Crystal	Space group	lab value	Theory	Result
scheelite-type SrMoO4	I41/a	a = 5.39, c = 12.02 Å (tetragonal)	BEEF-vdW	a 5.493 Å; cell parameter along the c axis 12.309 Å
AlB2-type YB2	-	a = 3.3 Å (AlB2 type)	DFT (r2SCAN)	a 3.301 Å; cell parameter along the c axis 3.863 Å
CdI2-type VCl2	-	a = 3.601, c = 5.835 Å (CdI2 type)	BEEF-vdW	a 3.625 Å; cell parameter along the c axis 6.115 Å
cubic CaTiO3	-	a = 3.897 Å (cubic perovskite, high-temperature phase, above 1634 K)	optB88-vdW	a 3.866 Å
strontianite (SrCO3)	Pnma	a = 6.023 Å (powder X-ray diffraction, on the paper's own axes)	rev-vdW-DF2	a 5.979 Å; unit cell dimension b 5.127 Å; cell parameter along the c axis 8.423 Å
BiVO2(SeO3)2	P2_1/c	-	DFT (r2SCAN)	a 6.836 Å; unit cell dimension b 7.130 Å; cell parameter along the c axis 27.323 Å; lattice angle β 90.32 deg
wurtzite AlN	P63mc	a = 3.11, c = 4.98 Å (bulk)	HSEsol	a 3.094 Å; cell parameter along the c axis 4.945 Å
Li2PbGeS4	I-42m	a = 6.522, c = 7.76 Å	r²SCAN+rVV10	a 6.508 Å; cell parameter along the c axis 7.777 Å
Tl3PS4	Pnma	a = 8.733, b = 10.849, c = 8.959 Å (diffraction, on the paper's own axes)	vdW-DF3-opt2	a 8.773 Å; unit cell dimension b 10.776 Å; cell parameter along the c axis 9.015 Å
Ni2ZrAl	Fm-3m	a = 6.12 Å	BLYP	a 6.203 Å
half-Heusler HfPtSn	-	a = 6.31 Å (diffraction)	HSE06+D3	a 6.261 Å
Mn2O3	Pbca	a = 9.412, b = 9.418, c = 9.423 Å (diffraction, on the paper's own axes)	revPBE	a 9.533 Å; unit cell dimension b 9.558 Å; cell parameter along the c axis 9.537 Å
Hg2SO4	P2/c	a = 6.277, b = 4.429, c = 8.36 Å (single crystal, 295 K, single-crystal X-ray diffraction, on the paper's own axes)	DFT (r2SCAN)	a 6.310 Å; unit cell dimension b 4.460 Å; cell parameter along the c axis 8.417 Å; lattice angle β 92.28 deg
zinc-blende ZnSe	F-43m	a = 5.669 Å (cubic)	DFT (PBEsol)	a 5.634 Å
zinc-blende AgI	-	a = 6.473 Å (sphalerite, 298 K)	DFT (PBE)	a 6.628 Å
AlVTe2O8	P2_1/c	a = 7.935 Å (298 K, X-ray diffraction, on the paper's own axes)	SCAN	a 7.936 Å; unit cell dimension b 4.809 Å; cell parameter along the c axis 17.603 Å; lattice angle β 112.99 deg